Simulation summary

crystal  space group  case  functional  remark  result  lab value
Na₁₈PtV₅Cl₃₆  P2  -  HSE06  the magnetic order is undecided  maximum magnetic moment on an individual atom 1.76 μB; μ0M 0.08 T  -
La₂Be₂₉Si₄  P321  -  r²SCAN  -  density 2.96 g/cc; ΔE vs. competing phases 41 meV per atom; crystal binding energy relative to isolated atoms 3.99 eV/atom; D(EF) 0.14 per eV per atom  -
ytterbium borate  R-3c  (10-14) slab  r²SCAN  -  ionization energy 6.35 eV  -
KCuHfSe3  P21/m  -  the study of doping limits (r2SCAN, against HSE06's band edges)  -  p-type doping limit above the VBM -0.84 eV; n-type doping limit (E_CBM − EF) 0.00 eV  -
Ba₄Eu₄Zn₃PtO₁₅  P6₃mc  -  r²SCAN  the magnetic order is undecided  magnetization M 0.89 μB/atom  -
niobium pentoxide  Pnma  compare: structure  LDA  -  V0 (LDA) 13.43 Å³ per atom; energy of formation ΔEf (DFT-LDA) -2.921 eV/atom  Nb2O5 (C2/c): volume = 11.91 Å³/atom (diffraction); Nb2O5 (phase not stated): formation enthalpy = -1900 kJ/mol (298 K)
Pd₈AsS  P-4  -  HSE06  -  density 10.56 g/cc; ΔE vs. competing phases 8 meV per atom  -
IrVO₄  Cmcm  -  r2SCAN+U  -  magnetization M 0.00 μB/atom  -
La3Ta2N6  I4/mmm  -  r²SCAN  -  E_surf for the lowest-energy termination of the most easily formed face 1.09 J/m2; Φ (lowest-energy face, lowest-energy termination) 1.76 eV  -
lanthanum niobate  C2/c  (010) slab  r2SCAN+rVV10  -  surface energy σ 0.85 J/m2  -
ZnInSbTe  Pmn2₁  -  HSE06  -  theoretical direct band gap 1.08 eV  -
Ni13Rh2O16  R-3m  -  r2SCAN+U  -  maximum magnetic moment on an individual atom 1.69 μB; μ0M 0.08 T; min(E_non-FM) − EFM -91 meV per magnetic atom  -